Relaxed structures from a DFT study of Co on Bi's site in Bi2Te3 (R-3m)

They can include metastable forms and reference structures, such as a clean host or a free molecule. Learned potentials proposed many of the starting structures, and made any amorphous part.

A periodic cell (Bi19CoTe30, charge -2, atomic moments summing to 1.9 μB), relaxed in r2SCAN+rVV10 with forces of up to 0.28 eV/Å left:
50
Lattice="-10.9873 3.8061 0 -2.1975 6.3435 -10.4599 -2.1975 -8.8809 -10.4599" pbc="T T T"
Bi -13.19 -0.007 -18.851
Bi -8.752 0.045 -18.872
Te -10.988 -1.288 -17.138
Te -6.589 -1.281 -17.131
Te -13.187 2.515 -17.135
Te -4.36 -2.489 -14.268
Te -6.567 1.329 -14.26
Te -13.163 -2.495 -14.249
Te -8.749 -2.484 -14.233
Te -10.915 1.294 -14.206
Te -13.186 5.131 -14.241
Te -8.815 5.095 -14.237
Bi -10.975 -3.788 -12.507
Bi -6.547 -3.788 -12.484
Bi -13.15 0.013 -12.494
Bi -8.71 0.004 -12.472
Bi -4.394 0.013 -12.507
Bi -6.635 3.847 -12.501
Bi -13.212 7.646 -12.502
Bi -11.053 3.786 -12.428
Te -8.784 -5.076 -10.472
Te -10.969 -1.261 -10.489
Te -4.411 2.538 -10.457
Te -8.803 2.564 -10.469
Te -6.593 6.341 -10.466
Te -10.99 6.358 -10.456
Te -6.432 -1.364 -10.373
Te -2.263 -1.28 -10.423
Te -4.391 -4.858 -10.343
Bi -2.191 -6.28 -8.402
Bi -8.717 -2.57 -8.397
Co -4.451 -2.596 -8.426
Bi -11.073 1.243 -8.401
Bi -6.594 1.178 -8.389
Bi -2.27 1.188 -8.397
Bi -8.801 5.055 -8.4
Bi -4.394 5.06 -8.394
Te -6.406 -3.753 -6.901
Te -2.456 -3.703 -6.918
Te -4.435 -0.351 -6.939
Te -8.831 -0.06 -6.66
Te -6.603 3.75 -6.662
Te -11.032 3.752 -6.658
Te -2.228 3.751 -6.662
Te -2.195 -1.175 -3.76
Te -8.773 2.574 -3.796
Te -4.364 2.559 -3.801
Bi -6.602 1.257 -2.051
Bi -2.198 1.351 -2.011
Te -0.003 0.003 -0.011

A periodic cell (Bi19CoTe30, charge -1, atomic moments summing to 2.7 μB), relaxed in r2SCAN+rVV10:
50
Lattice="-10.9873 3.8061 0 -2.1975 6.3435 -10.4599 -2.1975 -8.8809 -10.4599" pbc="T T T"
Bi -8.752 0.035 -18.882
Bi -13.188 0.001 -18.845
Te -10.979 -1.275 -17.128
Te -6.6 -1.285 -17.122
Te -13.184 2.523 -17.144
Te -4.359 -2.49 -14.279
Te -13.167 -2.495 -14.25
Te -8.76 -2.493 -14.241
Te -10.925 1.292 -14.197
Te -6.57 1.325 -14.249
Te -13.183 5.128 -14.227
Te -8.826 5.083 -14.213
Bi -10.982 -3.79 -12.498
Bi -6.561 -3.791 -12.514
Bi -13.164 0.01 -12.506
Bi -8.743 0.01 -12.488
Bi -4.399 0.011 -12.508
Bi -6.62 3.834 -12.484
Bi -13.199 7.647 -12.491
Bi -11.031 3.813 -12.445
Te -2.207 -8.874 -10.456
Te -8.786 -5.075 -10.473
Te -10.977 -1.263 -10.479
Te -4.398 -4.903 -10.372
Te -6.442 -1.364 -10.389
Te -2.328 -1.322 -10.355
Te -4.405 2.53 -10.445
Te -8.799 2.554 -10.448
Te -10.994 6.345 -10.441
Te -6.596 6.344 -10.45
Co -4.401 -2.548 -8.584
Bi -2.206 -6.298 -8.413
Bi -8.718 -2.55 -8.41
Bi -6.592 1.188 -8.392
Bi -2.246 1.203 -8.389
Bi -11.061 1.261 -8.4
Bi -8.794 5.059 -8.383
Bi -4.396 5.057 -8.382
Te -6.356 -3.719 -6.934
Te -2.463 -3.694 -6.924
Te -4.42 -0.32 -6.894
Te -8.826 -0.06 -6.657
Te -6.606 3.738 -6.653
Te -2.222 3.754 -6.653
Te -11.019 3.756 -6.644
Te -2.192 -1.2 -3.765
Te -8.772 2.571 -3.788
Te -4.375 2.552 -3.808
Bi -6.599 1.273 -2.035
Bi -2.197 1.32 -2.032

A periodic cell (Bi37CoTe57), relaxed in r2SCAN+rVV10:
95
Lattice="-4.3949 10.1496 -10.4599 -15.3822 3.8061 0 -4.3949 12.687 10.4599" pbc="T T T"
Bi -17.587 12.689 -8.436
Bi -13.192 12.7 -8.436
Bi -8.795 12.693 -8.441
Te -8.778 15.243 -6.762
Te -13.152 15.253 -6.761
Te -4.391 7.599 -6.749
Te -15.376 11.416 -6.744
Te -10.981 11.419 -6.743
Te -6.588 11.423 -6.746
Te -17.574 15.237 -6.746
Te -4.39 10.169 -3.755
Te -13.184 17.774 -3.762
Te -10.981 6.359 -3.735
Te -6.58 6.358 -3.725
Te -17.581 10.151 -3.744
Te -13.177 10.172 -3.739
Te -8.777 10.169 -3.73
Te -15.37 13.98 -3.728
Te -10.954 13.971 -3.714
Te -6.592 13.978 -3.739
Te -17.58 17.779 -3.721
Te -8.794 17.79 -3.733
Bi -17.564 12.688 -2.059
Bi -8.787 12.714 -2.064
Bi -13.168 5.086 -2.039
Bi -8.776 5.089 -2.033
Bi -4.379 5.096 -2.032
Bi -15.359 8.884 -2.048
Bi -10.972 8.898 -2.035
Bi -6.565 8.905 -2.036
Bi -13.174 12.693 -2.014
Bi -19.782 16.507 -2.04
Bi -15.38 16.512 -2.038
Bi -10.964 16.527 -2.002
Bi -6.591 16.52 -2.029
Bi -17.581 20.325 -2.033
Bi -13.175 20.325 -2.024
Bi -8.78 20.324 -2.035
Te -15.383 3.828 0.001
Te -10.982 3.815 -0.004
Te -6.583 3.824 -0.012
Te -2.195 3.824 -0.014
Te -13.179 7.619 -0.016
Te -8.783 7.622 -0.025
Te -15.372 11.416 -0.04
Te -10.966 11.428 -0.017
Te -13.185 15.231 -0.01
Te -8.793 15.213 -0.007
Te -19.783 19.042 -0.024
Te -15.395 19.044 -0.012
Te -10.984 19.035 0.004
Te -21.981 22.843 -0.002
Te -17.584 22.848 0
Te -13.195 22.837 0
Te -4.392 7.927 0.148
Te -17.826 15.087 0.133
Te -6.314 11.255 0.163
Co -4.39 10.153 1.665
Bi -15.391 6.372 2.027
Bi -10.982 6.354 2.019
Bi -6.558 6.383 1.979
Bi -17.625 10.202 1.974
Bi -13.186 10.153 2.021
Bi -8.745 10.159 1.985
Bi -11.021 13.943 2.034
Bi -6.587 13.881 1.99
Bi -15.448 13.959 1.989
Bi -17.618 17.713 1.99
Bi -8.791 17.733 2.026
Bi -13.211 17.754 2.022
Bi -19.797 21.547 2.033
Bi -15.415 21.552 2.037
Bi -10.998 21.567 2.022
Te -6.177 9.117 3.326
Te -17.994 12.929 3.301
Te -19.78 16.007 3.304
Te -15.403 8.936 3.7
Te -10.952 8.889 3.701
Te -13.229 12.678 3.718
Te -8.785 12.676 3.71
Te -6.575 16.437 3.717
Te -15.406 16.476 3.702
Te -11.002 16.489 3.721
Te -17.607 20.262 3.724
Te -13.19 20.29 3.718
Te -10.981 11.443 6.729
Te -6.598 11.447 6.725
Te -15.402 11.451 6.73
Te -17.588 15.235 6.724
Te -13.189 15.234 6.732
Te -19.78 19.012 6.715
Te -8.796 15.285 6.764
Bi -15.383 13.98 8.431
Bi -6.573 13.97 8.446
Bi -10.998 13.967 8.451

A periodic cell (Bi37CoTe57, charge -2, atomic moments summing to 1.9 μB), relaxed in r2SCAN+rVV10:
95
Lattice="-4.3949 10.1496 -10.4599 -15.3822 3.8061 0 -4.3949 12.687 10.4599" pbc="T T T"
Te -4.399 10.16 -10.446
Bi -17.594 12.679 -8.43
Bi -13.189 12.696 -8.423
Bi -8.799 12.694 -8.433
Te -4.4 7.592 -6.739
Te -15.382 11.409 -6.736
Te -10.987 11.413 -6.736
Te -6.596 11.414 -6.732
Te -17.576 15.223 -6.73
Te -13.171 15.231 -6.731
Te -8.781 15.237 -6.719
Te -13.186 17.772 -3.758
Te -10.983 6.359 -3.713
Te -6.571 6.362 -3.688
Te -17.588 10.155 -3.7
Te -13.18 10.163 -3.717
Te -8.771 10.164 -3.705
Te -4.382 10.16 -3.717
Te -15.386 13.964 -3.706
Te -10.964 13.96 -3.713
Te -6.595 13.969 -3.719
Te -17.577 17.775 -3.708
Te -8.791 17.787 -3.731
Bi -13.179 5.087 -2.019
Bi -8.766 5.092 -2.014
Bi -15.363 8.888 -2.021
Bi -10.957 8.906 -2.018
Bi -6.543 8.909 -1.975
Bi -17.561 12.692 -1.996
Bi -13.138 12.709 -2.019
Bi -8.702 12.658 -1.951
Bi -19.764 16.498 -2.013
Bi -15.426 16.461 -1.959
Bi -10.998 16.486 -2.035
Bi -6.603 16.502 -2.028
Bi -17.573 20.315 -2.028
Bi -13.189 20.27 -2.043
Bi -8.809 20.316 -2.036
Bi -4.375 5.194 -1.911
Te -10.99 3.809 0.007
Te -6.597 3.809 0.008
Te -2.191 3.82 0.017
Te -13.182 7.613 0.006
Te -8.782 7.614 0.003
Te -15.371 11.406 -0.004
Te -10.977 11.418 0.001
Te -6.537 11.389 0.005
Te -17.617 15.199 0.002
Te -13.171 15.224 0
Te -8.796 15.226 0
Te -19.783 19.04 -0.008
Te -15.384 19.046 -0.002
Te -10.983 19.033 0.011
Te -21.985 22.843 0.003
Te -17.584 22.84 0.009
Te -13.191 22.836 0.015
Te -4.396 7.885 0.166
Bi -10.977 6.342 2.04
Bi -15.391 6.361 2.041
Bi -13.174 10.148 2.033
Bi -10.998 13.931 2.026
Bi -6.549 13.858 2.045
Bi -17.671 17.668 2.038
Bi -13.228 17.734 2.015
Bi -8.798 17.717 2.028
Bi -19.8 21.54 2.034
Bi -15.421 21.539 2.035
Bi -11.009 21.549 2.024
Bi -6.57 6.406 2.067
Bi -8.708 10.12 2.066
Bi -17.598 10.221 2.062
Bi -15.476 13.909 2.052
Co -4.412 9.97 2.228
Te -19.787 16.097 3.462
Te -6.409 8.955 3.619
Te -17.775 12.781 3.586
Te -15.376 8.906 3.73
Te -10.959 8.881 3.719
Te -13.196 12.678 3.723
Te -8.772 12.671 3.738
Te -6.581 16.438 3.728
Te -15.409 16.464 3.718
Te -11.003 16.476 3.72
Te -17.607 20.258 3.723
Te -13.196 20.275 3.724
Te -15.397 11.439 6.74
Te -10.985 11.446 6.738
Te -6.601 11.466 6.734
Te -17.586 15.242 6.741
Te -13.182 15.235 6.747
Te -19.779 19.028 6.736
Te -8.79 15.337 6.809
Bi -15.385 13.968 8.435
Bi -10.97 13.986 8.461
Bi -6.594 13.996 8.46

A periodic cell (Bi37CoTe57, charge -1, atomic moments summing to 2.7 μB), relaxed in r2SCAN+rVV10:
95
Lattice="-4.3949 10.1496 -10.4599 -15.3822 3.8061 0 -4.3949 12.687 10.4599" pbc="T T T"
Bi -17.595 12.684 -8.437
Bi -13.192 12.697 -8.434
Bi -8.801 12.696 -8.441
Te -13.162 15.238 -6.751
Te -4.397 7.6 -6.742
Te -15.38 11.415 -6.741
Te -10.985 11.419 -6.741
Te -6.597 11.418 -6.742
Te -17.577 15.227 -6.741
Te -8.785 15.243 -6.741
Te -10.986 6.361 -3.721
Te -6.582 6.362 -3.709
Te -17.582 10.159 -3.72
Te -13.176 10.165 -3.724
Te -8.779 10.171 -3.715
Te -4.386 10.17 -3.739
Te -10.924 13.944 -3.682
Te -15.368 13.974 -3.718
Te -6.596 13.969 -3.718
Te -17.577 17.772 -3.713
Te -13.187 17.76 -3.75
Te -8.784 17.782 -3.73
Bi -13.182 5.085 -2.029
Bi -8.776 5.09 -2.022
Bi -4.38 5.164 -1.96
Bi -15.366 8.886 -2.034
Bi -10.968 8.898 -2.021
Bi -6.565 8.908 -2.019
Bi -17.555 12.701 -2.035
Bi -13.148 12.699 -2.013
Bi -8.716 12.668 -1.963
Bi -19.769 16.507 -2.026
Bi -15.417 16.476 -1.974
Bi -10.979 16.504 -2.022
Bi -6.593 16.509 -2.023
Bi -17.576 20.32 -2.028
Bi -13.178 20.287 -2.038
Bi -8.797 20.317 -2.032
Te -0.005 0.014 0.008
Te -10.988 3.812 0.001
Te -6.594 3.819 -0.003
Te -2.194 3.827 0.004
Te -13.183 7.617 -0.003
Te -8.784 7.619 -0.008
Te -15.375 11.416 -0.017
Te -10.977 11.421 -0.001
Te -17.667 15.173 0.033
Te -13.176 15.226 0
Te -8.79 15.219 0.007
Te -19.782 19.036 -0.005
Te -15.39 19.044 0.002
Te -10.985 19.032 0.01
Te -21.983 22.842 0.002
Te -17.585 22.84 0.005
Te -13.194 22.837 0.008
Te -4.394 7.811 0.082
Te -6.431 11.318 0.096
Co -4.452 10.113 1.868
Bi -10.986 6.346 2.028
Bi -15.397 6.365 2.032
Bi -6.573 6.404 2.028
Bi -13.188 10.148 2.033
Bi -8.744 10.14 2.034
Bi -17.618 10.225 2.021
Bi -15.462 13.937 2.025
Bi -11.008 13.936 2.036
Bi -6.572 13.882 2.035
Bi -17.644 17.697 2.03
Bi -13.219 17.744 2.022
Bi -8.795 17.73 2.032
Bi -19.797 21.549 2.032
Bi -15.415 21.55 2.035
Bi -11.008 21.557 2.022
Te -6.382 9.01 3.534
Te -17.85 12.852 3.475
Te -19.786 16.154 3.466
Te -15.398 8.917 3.715
Te -10.967 8.88 3.716
Te -13.212 12.677 3.724
Te -8.784 12.673 3.733
Te -15.401 16.471 3.72
Te -11 16.483 3.723
Te -6.582 16.452 3.731
Te -17.6 20.27 3.727
Te -13.193 20.283 3.725
Te -15.4 11.44 6.736
Te -10.984 11.438 6.739
Te -6.6 11.457 6.737
Te -17.591 15.238 6.736
Te -13.187 15.234 6.744
Te -19.785 19.024 6.728
Te -8.795 15.308 6.784
Bi -15.385 13.971 8.434
Bi -10.974 13.981 8.451
Bi -6.594 13.99 8.451

A periodic cell (Bi37CoTe57, charge +1, atomic moments summing to 0.6 μB), relaxed in r2SCAN+rVV10:
95
Lattice="-4.3949 10.1496 -10.4599 -15.3822 3.8061 0 -4.3949 12.687 10.4599" pbc="T T T"
Bi -17.581 12.684 -8.438
Bi -13.187 12.702 -8.435
Bi -8.791 12.686 -8.439
Te -8.766 15.24 -6.761
Te -13.145 15.251 -6.76
Te -4.387 7.598 -6.749
Te -15.372 11.415 -6.741
Te -10.978 11.42 -6.74
Te -6.58 11.42 -6.745
Te -17.567 15.231 -6.747
Te -17.574 10.143 -3.752
Te -4.384 10.171 -3.759
Te -13.178 17.768 -3.765
Te -6.579 6.349 -3.735
Te -10.974 6.356 -3.738
Te -13.165 10.161 -3.742
Te -8.771 10.166 -3.739
Te -15.363 13.976 -3.737
Te -10.947 13.965 -3.725
Te -6.587 13.975 -3.749
Te -17.578 17.777 -3.733
Te -8.782 17.783 -3.74
Bi -15.355 8.877 -2.051
Bi -17.556 12.681 -2.071
Bi -8.789 12.707 -2.076
Bi -13.163 5.084 -2.043
Bi -8.772 5.085 -2.034
Bi -4.376 5.09 -2.04
Bi -10.964 8.891 -2.035
Bi -6.562 8.893 -2.049
Bi -13.172 12.682 -2.024
Bi -19.777 16.507 -2.048
Bi -15.374 16.511 -2.046
Bi -10.958 16.521 -2.01
Bi -6.586 16.514 -2.033
Bi -17.58 20.322 -2.032
Bi -13.173 20.321 -2.027
Bi -8.774 20.32 -2.04
Te -15.379 3.828 0.001
Te -10.976 3.816 -0.006
Te -6.575 3.821 -0.014
Te -2.191 3.825 -0.013
Te -13.172 7.618 -0.017
Te -8.771 7.621 -0.02
Te -15.365 11.415 -0.043
Te -10.962 11.43 -0.019
Te -13.186 15.233 -0.012
Te -8.792 15.211 -0.007
Te -19.785 19.038 -0.021
Te -15.394 19.041 -0.013
Te -10.984 19.037 0.002
Te -21.98 22.842 -0.005
Te -17.583 22.846 -0.002
Te -13.193 22.836 0.001
Te -4.386 7.929 0.148
Te -17.823 15.086 0.128
Te -6.303 11.245 0.163
Co -4.384 10.158 1.651
Bi -10.977 6.348 2.019
Bi -15.385 6.365 2.027
Bi -6.55 6.378 1.978
Bi -17.622 10.193 1.969
Bi -13.181 10.153 2.018
Bi -8.745 10.165 1.989
Bi -6.586 13.886 1.999
Bi -15.439 13.972 1.982
Bi -11.018 13.951 2.037
Bi -17.614 17.72 1.99
Bi -8.79 17.736 2.024
Bi -13.209 17.761 2.022
Bi -19.791 21.551 2.036
Bi -15.413 21.556 2.04
Bi -10.996 21.565 2.022
Te -6.166 9.126 3.311
Te -17.999 12.939 3.289
Te -19.777 16.004 3.305
Te -15.396 8.937 3.7
Te -10.951 8.891 3.704
Te -13.228 12.683 3.716
Te -8.79 12.683 3.718
Te -6.577 16.438 3.72
Te -15.405 16.479 3.701
Te -11.002 16.492 3.723
Te -17.606 20.262 3.727
Te -13.19 20.293 3.719
Te -15.398 11.444 6.723
Te -10.985 11.44 6.725
Te -6.594 11.441 6.723
Te -17.583 15.232 6.718
Te -13.184 15.232 6.727
Te -19.776 19.008 6.712
Te -8.794 15.282 6.76
Bi -15.379 13.977 8.422
Bi -6.567 13.962 8.444
Bi -10.997 13.964 8.451

A periodic cell (Bi37CoTe57), relaxed in r2SCAN+rVV10:
95
Lattice="-4.3949 10.1496 -10.4599 -15.3822 3.8061 0 -4.3949 12.687 10.4599" pbc="T T T"
Bi -17.579 12.695 -8.419
Bi -13.183 12.714 -8.417
Bi -8.791 12.702 -8.423
Te -4.394 7.611 -6.71
Te -15.38 11.426 -6.708
Te -10.986 11.424 -6.711
Te -6.591 11.436 -6.708
Te -17.576 15.245 -6.71
Te -13.153 15.276 -6.707
Te -8.782 15.256 -6.725
Te -10.981 6.347 -3.773
Te -6.58 6.352 -3.761
Te -17.576 10.153 -3.771
Te -13.178 10.156 -3.778
Te -8.778 10.161 -3.767
Te -4.388 10.159 -3.786
Te -15.363 13.967 -3.77
Te -6.588 13.967 -3.767
Te -17.57 17.771 -3.773
Te -8.805 17.784 -3.771
Te -10.943 13.954 -3.749
Te -13.184 17.764 -3.744
Bi -13.175 5.076 -2.054
Bi -4.387 5.084 -2.057
Bi -15.367 8.871 -2.068
Bi -10.981 8.889 -2.052
Bi -17.571 12.696 -2.064
Bi -8.787 12.701 -2.071
Bi -19.774 16.5 -2.055
Bi -15.371 16.51 -2.076
Bi -17.592 20.321 -2.061
Bi -8.789 20.315 -2.051
Bi -8.786 5.085 -2.048
Bi -6.576 8.897 -2.05
Bi -13.177 12.681 -2.03
Bi -10.963 16.51 -2.008
Bi -6.606 16.517 -2.048
Bi -13.185 20.329 -2.032
Te -15.384 3.824 0.003
Te -10.981 3.816 0
Te -6.585 3.828 -0.011
Te -2.196 3.822 -0.015
Te -13.18 7.619 -0.014
Te -8.785 7.624 -0.023
Te -15.367 11.41 -0.04
Te -10.967 11.426 -0.015
Te -13.195 15.232 -0.016
Te -8.795 15.212 -0.003
Te -19.784 19.047 -0.031
Te -15.398 19.033 -0.023
Te -10.986 19.033 0.004
Te -21.981 22.844 -0.002
Te -17.585 22.85 -0.003
Te -13.196 22.84 0.007
Te -17.832 15.083 0.143
Te -4.386 7.93 0.153
Te -6.313 11.267 0.162
Co -4.395 10.156 1.68
Bi -15.385 6.379 2.042
Bi -10.974 6.364 2.043
Bi -6.55 6.4 1.995
Bi -17.617 10.202 1.996
Bi -13.174 10.158 2.045
Bi -8.731 10.167 2.004
Bi -11.016 13.949 2.048
Bi -6.577 13.895 2.001
Bi -15.446 13.97 1.995
Bi -17.609 17.71 1.991
Bi -8.782 17.742 2.043
Bi -13.199 17.762 2.037
Bi -19.79 21.553 2.046
Bi -15.411 21.553 2.047
Bi -10.991 21.575 2.043
Te -6.181 9.127 3.333
Te -17.994 12.932 3.324
Te -19.778 16.017 3.325
Te -15.397 8.937 3.748
Te -8.783 12.691 3.741
Te -15.408 16.486 3.731
Te -10.946 8.897 3.754
Te -13.237 12.693 3.751
Te -10.999 16.495 3.754
Te -6.575 16.452 3.753
Te -17.613 20.259 3.751
Te -13.195 20.301 3.755
Te -15.417 11.448 6.678
Te -10.98 11.441 6.693
Te -6.594 11.426 6.692
Te -17.589 15.226 6.684
Te -13.188 15.227 6.696
Te -8.791 15.268 6.728
Te -19.776 18.99 6.68
Bi -15.394 13.974 8.412
Bi -11.006 13.967 8.439
Bi -6.579 13.955 8.434

A periodic cell (Bi37CoTe57, charge -2, atomic moments summing to 1.9 μB), relaxed in r2SCAN+rVV10 with forces of up to 0.13 eV/Å left:
95
Lattice="-4.3949 10.1496 -10.4599 -15.3822 3.8061 0 -4.3949 12.687 10.4599" pbc="T T T"
Te -4.396 10.156 -10.447
Bi -17.587 12.684 -8.414
Bi -13.185 12.704 -8.4
Bi -8.791 12.696 -8.415
Te -4.401 7.602 -6.703
Te -15.388 11.417 -6.693
Te -10.991 11.419 -6.698
Te -6.596 11.425 -6.697
Te -17.581 15.231 -6.695
Te -13.179 15.248 -6.681
Te -8.788 15.246 -6.68
Te -10.978 6.346 -3.753
Te -13.177 10.15 -3.76
Te -13.188 17.763 -3.753
Te -8.794 17.776 -3.771
Te -6.571 6.353 -3.724
Te -17.589 10.156 -3.728
Te -8.77 10.153 -3.738
Te -4.384 10.15 -3.749
Te -10.966 13.949 -3.75
Te -15.387 13.956 -3.739
Te -6.587 13.955 -3.749
Te -17.574 17.763 -3.747
Bi -11.003 16.472 -2.051
Bi -13.198 20.269 -2.056
Bi -8.814 20.305 -2.054
Bi -13.186 5.076 -2.042
Bi -8.775 5.085 -2.027
Bi -15.372 8.881 -2.04
Bi -10.965 8.895 -2.035
Bi -6.554 8.897 -1.989
Bi -8.705 12.649 -1.957
Bi -17.571 12.697 -2.001
Bi -13.145 12.696 -2.038
Bi -19.765 16.491 -2.02
Bi -15.435 16.454 -1.975
Bi -6.611 16.499 -2.05
Bi -17.582 20.309 -2.048
Bi -4.385 5.185 -1.924
Te -10.989 3.81 0.009
Te -6.598 3.814 0.013
Te -2.194 3.814 0.012
Te -13.184 7.613 0.005
Te -8.787 7.614 0.003
Te -15.374 11.406 -0.001
Te -10.982 11.419 -0.002
Te -6.536 11.393 0.011
Te -17.616 15.203 0
Te -13.175 15.224 -0.006
Te -8.793 15.229 -0.002
Te -19.781 19.041 -0.007
Te -15.384 19.041 -0.007
Te -10.985 19.032 0.011
Te -21.98 22.842 0.003
Te -17.584 22.843 0.01
Te -13.192 22.84 0.021
Te -4.395 7.864 0.16
Bi -10.992 13.941 2.038
Bi -17.655 17.673 2.043
Bi -13.217 17.743 2.028
Bi -8.789 17.729 2.039
Bi -19.789 21.549 2.049
Bi -15.414 21.543 2.046
Bi -11 21.555 2.038
Bi -15.385 6.363 2.053
Bi -10.971 6.351 2.059
Bi -6.566 6.416 2.092
Bi -8.701 10.128 2.083
Bi -17.591 10.218 2.079
Bi -13.168 10.151 2.054
Bi -15.467 13.925 2.061
Bi -6.544 13.873 2.057
Co -4.399 9.996 2.243
Te -19.781 16.13 3.497
Te -6.397 8.984 3.621
Te -17.771 12.792 3.608
Te -15.381 8.906 3.77
Te -10.957 8.891 3.768
Te -13.203 12.691 3.757
Te -8.776 12.683 3.77
Te -15.409 16.476 3.755
Te -10.999 16.486 3.754
Te -6.584 16.457 3.761
Te -17.608 20.26 3.757
Te -13.197 20.289 3.76
Te -15.396 11.431 6.694
Te -10.982 11.438 6.704
Te -6.594 11.436 6.7
Te -17.586 15.227 6.694
Te -13.179 15.227 6.712
Te -19.779 19.012 6.699
Te -8.788 15.312 6.771
Bi -15.393 13.961 8.414
Bi -6.602 13.978 8.44
Bi -10.976 13.987 8.451

A periodic cell (Bi37CoTe57, charge -1, atomic moments summing to 2.7 μB), relaxed in r2SCAN+rVV10:
95
Lattice="-4.3949 10.1496 -10.4599 -15.3822 3.8061 0 -4.3949 12.687 10.4599" pbc="T T T"
Bi -17.586 12.692 -8.418
Bi -13.187 12.707 -8.411
Bi -8.794 12.698 -8.422
Te -4.4 7.611 -6.703
Te -15.385 11.424 -6.698
Te -10.99 11.424 -6.704
Te -6.598 11.43 -6.702
Te -17.579 15.238 -6.7
Te -13.162 15.256 -6.699
Te -8.788 15.252 -6.703
Te -10.984 6.347 -3.76
Te -17.579 10.159 -3.753
Te -13.177 10.154 -3.767
Te -4.386 10.158 -3.766
Te -15.367 13.967 -3.756
Te -17.572 17.764 -3.752
Te -8.796 17.777 -3.768
Te -6.581 6.356 -3.742
Te -8.776 10.16 -3.746
Te -10.931 13.938 -3.725
Te -6.591 13.957 -3.747
Te -13.191 17.754 -3.744
Bi -15.372 8.878 -2.051
Bi -13.187 5.077 -2.046
Bi -8.783 5.084 -2.037
Bi -4.387 5.15 -1.984
Bi -10.978 8.89 -2.039
Bi -6.574 8.901 -2.025
Bi -17.561 12.702 -2.04
Bi -13.159 12.689 -2.031
Bi -8.731 12.664 -1.981
Bi -19.768 16.497 -2.032
Bi -15.421 16.47 -1.995
Bi -10.986 16.494 -2.035
Bi -6.606 16.507 -2.045
Bi -17.585 20.315 -2.049
Bi -13.188 20.287 -2.049
Bi -8.802 20.309 -2.049
Te -0.003 0.01 0.009
Te -10.987 3.813 0.004
Te -6.593 3.818 -0.002
Te -2.195 3.816 -0.001
Te -13.183 7.616 -0.001
Te -8.789 7.618 -0.009
Te -15.371 11.413 -0.018
Te -10.981 11.421 -0.002
Te -17.668 15.173 0.035
Te -13.18 15.228 -0.005
Te -8.793 15.222 0.007
Te -19.783 19.041 -0.008
Te -15.391 19.038 -0.007
Te -10.988 19.033 0.01
Te -21.98 22.842 0.004
Te -17.586 22.844 0.005
Te -13.193 22.84 0.012
Te -4.388 7.809 0.086
Te -6.432 11.329 0.098
Co -4.436 10.125 1.913
Bi -15.39 6.367 2.049
Bi -6.563 6.413 2.044
Bi -17.61 10.219 2.034
Bi -15.451 13.95 2.027
Bi -11.004 13.945 2.05
Bi -6.57 13.897 2.041
Bi -17.628 17.703 2.028
Bi -8.789 17.742 2.047
Bi -13.208 17.753 2.037
Bi -19.788 21.557 2.048
Bi -15.409 21.553 2.045
Bi -10.999 21.565 2.04
Bi -10.977 6.356 2.051
Bi -8.735 10.146 2.051
Bi -13.181 10.154 2.055
Te -6.379 9.021 3.539
Te -17.832 12.847 3.503
Te -19.782 16.191 3.496
Te -15.4 8.917 3.758
Te -10.966 8.892 3.765
Te -13.219 12.692 3.759
Te -8.787 12.685 3.766
Te -15.407 16.482 3.752
Te -11 16.491 3.76
Te -6.588 16.466 3.76
Te -17.603 20.27 3.757
Te -13.196 20.297 3.761
Te -15.404 11.435 6.69
Te -10.982 11.43 6.7
Te -6.594 11.424 6.695
Te -17.589 15.226 6.692
Te -13.184 15.225 6.705
Te -8.79 15.283 6.746
Te -19.781 19.01 6.692
Bi -15.392 13.965 8.415
Bi -10.983 13.975 8.438
Bi -6.598 13.967 8.43

A periodic cell (Bi19CoTe30, charge -2, atomic moments summing to 1.9 μB), relaxed in r2SCAN+rVV10 with forces of up to 0.26 eV/Å left:
50
Lattice="-10.9873 3.8061 0 -2.1975 6.3435 -10.4599 -2.1975 -8.8809 -10.4599" pbc="T T T"
Bi -13.189 -0.025 -18.859
Bi -8.738 0.047 -18.888
Te -13.173 2.505 -17.157
Te -10.984 -1.286 -17.142
Te -6.596 -1.288 -17.131
Te -13.171 -2.493 -14.255
Te -4.37 -2.493 -14.276
Te -6.567 1.323 -14.265
Te -8.758 -2.494 -14.249
Te -10.955 1.315 -14.226
Te -13.181 5.126 -14.235
Te -8.848 5.064 -14.222
Bi -10.978 -3.786 -12.514
Bi -6.55 -3.801 -12.498
Bi -13.15 0.026 -12.505
Bi -8.715 -0.005 -12.477
Bi -4.392 0.004 -12.515
Bi -6.636 3.83 -12.496
Bi -13.209 7.642 -12.506
Bi -11.059 3.76 -12.436
Te -8.787 -5.086 -10.481
Te -10.981 -1.261 -10.494
Te -6.551 -1.307 -10.492
Te -8.811 2.549 -10.464
Te -4.405 2.528 -10.46
Te -10.994 6.348 -10.45
Te -6.596 6.334 -10.466
Te -4.396 -4.865 -10.35
Te -2.373 -1.344 -10.325
Bi -2.175 -6.297 -8.394
Bi -8.691 -2.57 -8.412
Co -4.274 -2.631 -8.383
Bi -11.057 1.232 -8.394
Bi -6.568 1.161 -8.389
Bi -2.256 1.183 -8.389
Bi -8.798 5.053 -8.402
Bi -4.39 5.054 -8.394
Te -6.335 -3.726 -6.948
Te -4.413 -0.38 -6.927
Te -2.368 -3.759 -6.836
Te -8.814 -0.068 -6.667
Te -11.024 3.742 -6.653
Te -6.604 3.729 -6.669
Te -2.228 3.754 -6.656
Te -2.206 -1.185 -3.762
Te -4.37 2.54 -3.805
Te -8.772 2.567 -3.794
Bi -6.606 1.248 -2.039
Bi -2.19 1.346 -2.012
Te -0.004 -0.005 -0.015
